First-principles data

crystal	space group	case	measured	method	result
tetragonal Al2AsSb	No. 115	-	-	PBE+D3(BJ)	elastic constant C13 46.29 GPa; elastic constant C33 92.16 GPa; elastic constant C44 43.66 GPa; Poisson's ratio (Hill average) 0.267; Vickers hardness (empirical estimate) 5.140 GPa; longitudinal speed of sound in a polycrystal 5.157 km/s
tetragonal Al3P2As	No. 119	-	-	vdW-DF2	elastic constant C13 45.71 GPa; elastic constant C33 107.7 GPa; elastic constant C44 56.80 GPa; Poisson's ratio (Hill average) 0.226; Vickers hardness (empirical estimate) 6.733 GPa; longitudinal speed of sound in a polycrystal 6.943 km/s
Pb3Si	P-4m2	-	-	DFT (PBEsol)	elastic constant C13 32.41 GPa; elastic constant C33 47.64 GPa; elastic constant C44 9.09 GPa; Poisson's ratio (Hill average) 0.387; longitudinal speed of sound in a polycrystal 2.528 km/s; transverse speed of sound in a polycrystal 1.084 km/s
tetragonal Al3AsSb2	No. 119	-	-	PBE+D3	elastic constant C13 41.95 GPa; elastic constant C33 87.18 GPa; elastic constant C44 42.22 GPa; Poisson's ratio (Hill average) 0.257; Vickers hardness (empirical estimate) 5.017 GPa; longitudinal speed of sound in a polycrystal 5.025 km/s
tetragonal HfSnSi2O8	No. 119	-	-	DFT (r2SCAN)	elastic constant C13 155.2 GPa; elastic constant C33 480.3 GPa; elastic constant C44 104.1 GPa
tetragonal YSc2InN4	No. 123	-	-	DFT (PBE)	elastic constant C13 113.5 GPa; elastic constant C33 316.2 GPa; elastic constant C44 120.4 GPa; Poisson's ratio (Hill average) 0.230; longitudinal speed of sound in a polycrystal 7.614 km/s; transverse speed of sound in a polycrystal 4.510 km/s
hexagonal CdS	No. 186	lattice parameters set to CdSe values	unstrained CdS (P63mc): longitudinal speed of sound 4.5 km/s (single crystal, 300 K, piezoelectrically active mode), transverse speed of sound 1.79 km/s; unstrained CdS (hexagonal (6mm), P63mc): C13 46.4 GPa (single crystal); unstrained CdS (hexagonal, P63mc): C33 93.8 GPa (single crystal, constant electric field), Poisson's ratio 0.38 (293 K, polycrystal average from single-crystal data); unstrained CdS (wurtzite, P63mc): C44 15 GPa (300 K)	DFT (PBEsol)	elastic constant C13 15.26 GPa; elastic constant C33 64.65 GPa; elastic constant C44 17.21 GPa; Poisson's ratio (Hill average) 0.247; longitudinal speed of sound in a polycrystal 3.686 km/s; transverse speed of sound in a polycrystal 2.137 km/s
tetragonal Pb2TiHfO6	No. 123	-	-	DFT (PBE)	elastic constant C13 100.8 GPa; elastic constant C33 292.9 GPa; elastic constant C44 80.66 GPa
hexagonal WMoS2Se2	No. 187	-	-	rev-vdW-DF2	elastic constant C13 11.29 GPa; elastic constant C33 51.18 GPa; elastic constant C44 16.91 GPa
hexagonal LaGa2	No. 191	lattice parameters set to YGa2 values	-	PW91	elastic constant C13 83.23 GPa; elastic constant C33 125.5 GPa; elastic constant C44 80.84 GPa; Poisson's ratio (Hill average) 0.254; longitudinal speed of sound in a polycrystal 5.226 km/s; transverse speed of sound in a polycrystal 3.002 km/s
hexagonal RhCo	No. 187	-	-	DFT (PBE)	elastic constant C13 121.0 GPa; elastic constant C33 404.6 GPa; elastic constant C44 92.26 GPa; largest spin moment on one atom 1.916 μB; Drude plasma energy (mean over directions) 6.285 eV; Drude plasma energy (in the basal plane) 6.616 eV
GaN	P63/mmc	-	-	rev-vdW-DF2	elastic constant C13 1.31 GPa; elastic constant C33 18.91 GPa; elastic constant C44 -2.40 GPa
NbAs2	I4/mmm	-	-	DFT (PBEsol)	elastic constant C13 76.93 GPa; elastic constant C33 311.5 GPa; elastic constant C44 85.21 GPa; Poisson's ratio (Hill average) 0.232; longitudinal speed of sound in a polycrystal 5.904 km/s; transverse speed of sound in a polycrystal 3.487 km/s
GaAl5P3As3	P3m1	-	-	DFT (PBEsol)	elastic constant C13 39.50 GPa; elastic constant C33 160.0 GPa; elastic constant C44 33.82 GPa; Poisson's ratio (Hill average) 0.275; Vickers hardness (empirical estimate) 6.303 GPa; longitudinal speed of sound in a polycrystal 6.341 km/s
trigonal Sc2Ge2S5	No. 164	-	-	DFT-LDA	elastic constant C13 25.97 GPa; elastic constant C33 75.93 GPa; elastic constant C44 19.38 GPa
hexagonal LaLi2	No. 191	-	-	DFT (PBE)	elastic constant C13 10.96 GPa; elastic constant C33 43.10 GPa; elastic constant C44 11.77 GPa; Poisson's ratio (Hill average) 0.265; longitudinal speed of sound in a polycrystal 3.376 km/s; transverse speed of sound in a polycrystal 1.909 km/s
rhombohedral MgSiO3	No. 155	-	MgSiO3 (bridgmanite, Pnma): transverse speed of sound 6.69 km/s; MgSiO3 (enstatite, Pbca): Poisson's ratio 0.22; MgSiO3 (perovskite, Pnma): longitudinal speed of sound 10.93 km/s (isotropic aggregate value)	DFT (PBEsol)	elastic constant C13 107.7 GPa; elastic constant C33 457.9 GPa; elastic constant C44 129.7 GPa; Poisson's ratio (Hill average) 0.251; longitudinal speed of sound in a polycrystal 10.07 km/s; transverse speed of sound in a polycrystal 5.811 km/s
rhombohedral TiSi4C5	No. 160	-	-	GFN1-xTB (tight binding)	elastic constant C13 95.95 GPa; elastic constant C33 354.1 GPa; elastic constant C44 68.45 GPa; Poisson's ratio (Hill average) 0.282; longitudinal speed of sound in a polycrystal 9.982 km/s; transverse speed of sound in a polycrystal 5.497 km/s
rhombohedral ScIn2AlO6	No. 146	-	-	vdW-DF-C09	elastic constant C13 111.2 GPa; elastic constant C33 234.3 GPa; elastic constant C44 71.67 GPa; Poisson's ratio (Hill average) 0.316; longitudinal speed of sound in a polycrystal 6.935 km/s; transverse speed of sound in a polycrystal 3.598 km/s
hexagonal WP	No. 187	-	-	DFT (PBE)	elastic constant C13 169.9 GPa; elastic constant C33 524.9 GPa; elastic constant C44 178.9 GPa; Poisson's ratio (Hill average) 0.250; longitudinal speed of sound in a polycrystal 5.970 km/s; transverse speed of sound in a polycrystal 3.446 km/s
rhombohedral La2PbSnO6	No. 148	-	-	PBE+U	elastic constant C13 37.21 GPa; elastic constant C33 114.7 GPa; elastic constant C44 32.84 GPa; Poisson's ratio (Hill average) 0.296; longitudinal speed of sound in a polycrystal 4.446 km/s; transverse speed of sound in a polycrystal 2.393 km/s
hcp Cu	P63/mmc	-	Cu (Fm-3m): Poisson's ratio 0.355 (polycrystal, 99.9% pure), longitudinal speed of sound 4560 m/s, transverse speed of sound 2.27 km/s (298 K)	DFT (PBE)	elastic constant C13 85.63 GPa; elastic constant C33 246.4 GPa; elastic constant C44 41.88 GPa; Poisson's ratio (Hill average) 0.340; longitudinal speed of sound in a polycrystal 4.822 km/s; transverse speed of sound in a polycrystal 2.375 km/s
trigonal YLaAl2O6	No. 164	lattice parameters set to YLuAl2O6 values	-	DFT (PBE)	elastic constant C13 191.9 GPa; elastic constant C33 330.6 GPa; elastic constant C44 122.7 GPa; Poisson's ratio (Hill average) 0.357; longitudinal speed of sound in a polycrystal 7.691 km/s; transverse speed of sound in a polycrystal 3.631 km/s
hexagonal In2SeS	No. 187	-	-	PBE+D3(BJ)	elastic constant C13 12.81 GPa; elastic constant C33 37.49 GPa; elastic constant C44 9.14 GPa
chalcopyrite MgSnAs2	-	-	-	r2SCAN+D3(BJ)	elastic constant C13 46.35 GPa; elastic constant C33 76.07 GPa; elastic constant C44 35.76 GPa; Poisson's ratio (Hill average) 0.306; longitudinal speed of sound in a polycrystal 4.479 km/s; transverse speed of sound in a polycrystal 2.370 km/s
hexagonal InS	No. 194	lattice parameters set to InSe values	-	PBE+D3(BJ)	elastic constant C13 1.87 GPa; elastic constant C33 5.67 GPa; elastic constant C44 5.20 GPa
bct Sn	No. 139	-	Sn (I41/amd): transverse speed of sound 1.67 km/s (polycrystal, 295 K); Sn (tetragonal, I41/amd): Poisson's ratio 0.33 (298 K); Sn (white, I41/amd): longitudinal speed of sound 3.3 km/s (298 K)	DFT (PBEsol)	elastic constant C13 53.72 GPa; elastic constant C33 50.91 GPa; elastic constant C44 23.05 GPa; Poisson's ratio (Hill average) 0.430; longitudinal speed of sound in a polycrystal 2.878 km/s; transverse speed of sound in a polycrystal 1.006 km/s
rhombohedral PbSnCl6	No. 146	-	-	PBE+D3	elastic constant C13 7.10 GPa; elastic constant C33 18.39 GPa; elastic constant C44 6.53 GPa; Poisson's ratio (Hill average) 0.333
trigonal Al3PAs2	No. 156	-	-	PBE+D3(BJ)	elastic constant C13 40.91 GPa; elastic constant C33 152.4 GPa; elastic constant C44 37.21 GPa; Poisson's ratio (Hill average) 0.270; Vickers hardness (empirical estimate) 6.402 GPa; longitudinal speed of sound in a polycrystal 6.385 km/s
SnGe	P-3m1	-	-	DFT (r2SCAN)	elastic constant C13 27.87 GPa; elastic constant C33 116.2 GPa; elastic constant C44 25.33 GPa; Poisson's ratio (Hill average) 0.279; Vickers hardness (empirical estimate) 3.993 GPa; longitudinal speed of sound in a polycrystal 3.969 km/s
Al2PAs	R3m	-	-	PBE+D3(BJ)	elastic constant C13 40.09 GPa; elastic constant C33 158.4 GPa; elastic constant C44 39.67 GPa
InGaSe2	P4/mmm	-	-	DFT (PBEsol)	elastic constant C13 40.35 GPa; elastic constant C33 112.9 GPa; elastic constant C44 16.43 GPa; Poisson's ratio (Hill average) 0.346; longitudinal speed of sound in a polycrystal 3.811 km/s; transverse speed of sound in a polycrystal 1.847 km/s